First-principles data

According to r²SCAN, Ta2W2Re (I4mm) has a volume of 16.4 Å3/atom. At the HISS level, orthorhombic Fr3CsPt2H4 (Amm2, No. 38) shows a volume of 27.5 Å3/atom. According to GGA-PBEsol, monoclinic Pb2Sn3HgS6 (Cm, No. 8) has a volume of 24.2 Å3/atom. According to r²SCAN, orthorhombic AlInGa4P2As4 (C222, No. 21) has a volume of 22.8 Å3/atom. According to LDA, B2 VRu (Pm-3m, No. 221) has a volume of 12.8 Å3/atom. When it is measured, the volume is 13.50 Å³/atom (diffraction). At the HSE12 level, tetragonal Ga4AlN4As (I-4m2, No. 119) (at p = 5 GPa) shows a volume of 12.5 Å3/atom. At the revTPSS level, YSc3S4 (Pm-3m) shows a volume of 18.6 Å3/atom. At the HSE level, triclinic TlTeS (P1, No. 1) shows a volume of 32.9 Å3/atom. At the HSE06+D3(BJ) level, rhombohedral gallium(II) sulfide (R-3m, No. 166) shows a volume of 20.9 Å3/atom. Experiment gives GaS (P63/mmc) a volume of 21.57 Å³/atom (diffraction). At the GGA-PBEsol level, rhombohedral Mg2Sn3 (R-3m, No. 166) shows a volume of 24.3 Å3/atom. At the MACE-MPA-0 (machine-learned potential) level, triclinic BeCdGeS3O (P1, No. 1) (+1% (010) biaxial strain) shows a volume of 19.3 Å3/atom. At the GGA-PBEsol level, trigonal Zr4In2BC (P-3m1, No. 164) shows a volume of 18.5 Å3/atom. At the r²SCAN level, orthorhombic Ni5Al (Cmmm, No. 65) (uniaxial strain ε = -3% along [001]) shows a volume of 10.7 Å3/atom. According to PET-OMat-S (machine-learned potential), rhombohedral CsYSTe (R3m, No. 160) has a volume of 34.4 Å3/atom. At the PET-MAD-S 1.6 (machine-learned potential) level, SiO2 (Ibam) shows a volume of 12.9 Å3/atom. In the lab, SiO2 (P3221) shows a volume of 12.56 Å³/atom (298 K, diffraction). At the PET-MAD-S 1.6 (machine-learned potential) level, orthorhombic RbNa2H3 (Immm, No. 71) shows a volume of 17.9 Å3/atom. According to GGA-PBEsol, orthorhombic MoCo5RhGa (Pmmm, No. 47) has a volume of 11.4 Å3/atom. At the PET-OMat-S (machine-learned potential) level, Lu2TaNbSe8 (C2) shows a volume of 24.5 Å3/atom. According to LDA, rhombohedral Sr3Sc4O9 (R-3m, No. 166) has a volume of 13.1 Å3/atom. According to r²SCAN, PbSc2SnO6 (R3) has a volume of 13.1 Å3/atom. According to GGA-PBEsol, MnSc2O (R3m) has a volume of 14.2 Å3/atom. According to LDA, orthorhombic K2CaH3F (Immm, No. 71) (+0.5% (001) biaxial strain) has a volume of 17.6 Å3/atom. At the HSE level, tetragonal SrLa2S2F4 (I4/mmm, No. 139) (-0.5% (001) biaxial strain) shows a volume of 18.0 Å3/atom. According to MACE-MPA-0 (machine-learned potential), tetragonal WAuNi2 (I-4m2, No. 119) has a volume of 13.7 Å3/atom.